ZrMn$_4$Al$_8$ (I4/mmm) / r2SCAN / cell parameter a 8.639 Å / unit-cell edge length c 4.839 Å / theoretical density 4.844 g/cm^3 / average nearest-neighbour interatomic distance 2.538 Å / minimum first-shell coordination distance d$_{min}$ of Zr 2.947 Å / longest Zr–X distance (X = first-shell neighbor) 3.285 Å
KTaO3 (R-3) / PBEsol / lowest zone-center optical phonon frequency (negative if imaginary) 94.87 1/cm
ScRuFe$_2$O$_6$ (R3) / PBE / mean density of states in a window of roughly ±0.2 eV centred on E$_F$ 0.428 states/eV per atom / spin polarisation near the Fermi level -77.69 % / maximum local spin moment 3.609 μB
GeBi$_2$Te$_4$, nanosheet / HSE06 (remark: doubtful) / ionisation energy 5.45 eV
rutile GeO$_2$ (P4$_2$/mnm), -0.75% axial strain in the [110] direction / PBE / strain energy 0.739 meV per atom / applied uniaxial stress (σ > 0 for tension) -2.825 GPa
GaAlN2 (Cm), Cm order with 56% unlike pairs / PBE+D2 (remark: doubtful: it includes the strain energy of another functional's geometry) / E$_f$ -1.08 eV atom⁻¹
ZrTaCN (R3m), under biaxial strain of +4.5% in the (0001) plane / PBE / calculated energy gap 0.00 eV
ordered Ta$_{0.5}$Nb$_{0.5}$Bi (Imm2) / PET-OMat-S (machine-learned potential) / G$_H$ 36.66 GPa / isotropic Young's modulus in the Voigt–Reuss–Hill (VRH) scheme 99.01 GPa / Poisson's ratio (Hill) 0.350 / isotropic aggregate V$_P$ 3.598 km/s / aggregate shear-wave velocity V$_S$ 1.727 km/s / Debye temperature from elastic wave velocities 202.2 K
ordered CdS$_{0.5}$Se$_{0.5}$, nanosheet / PBE0@PBE (remark: doubtful) / CBM depth below vacuum 3.98 eV
Hf$_5$Ga$_3$ (P6$_3$/mcm), under biaxial strain of +1.2% in the (0001) plane / r2SCAN / cell parameter a 8.038 Å / unit-cell edge length c 5.635 Å / theoretical density 11.60 g/cm^3 / average nearest-neighbour interatomic distance 2.768 Å / minimum first-shell coordination distance d$_{min}$ of Ga 2.751 Å / longest Ga–X distance (X = first-shell neighbor) 3.315 Å; vs measured: unstrained Hf5Ga3 (P63/mcm): a = 7.962, c = 5.677 Å (diffraction)
NaLiTa2O4 (P-3m1), +1.6% biaxial strain in the (0001) plane, other dimensions held / HSE06@PBE / calculated minimum direct band gap 2.033 eV
HInO$_2$ (Pmn2$_1$) / r2SCAN / volume 10.0 Å³ per atom; vs measured: volume = 9.80 Å³/atom (diffraction)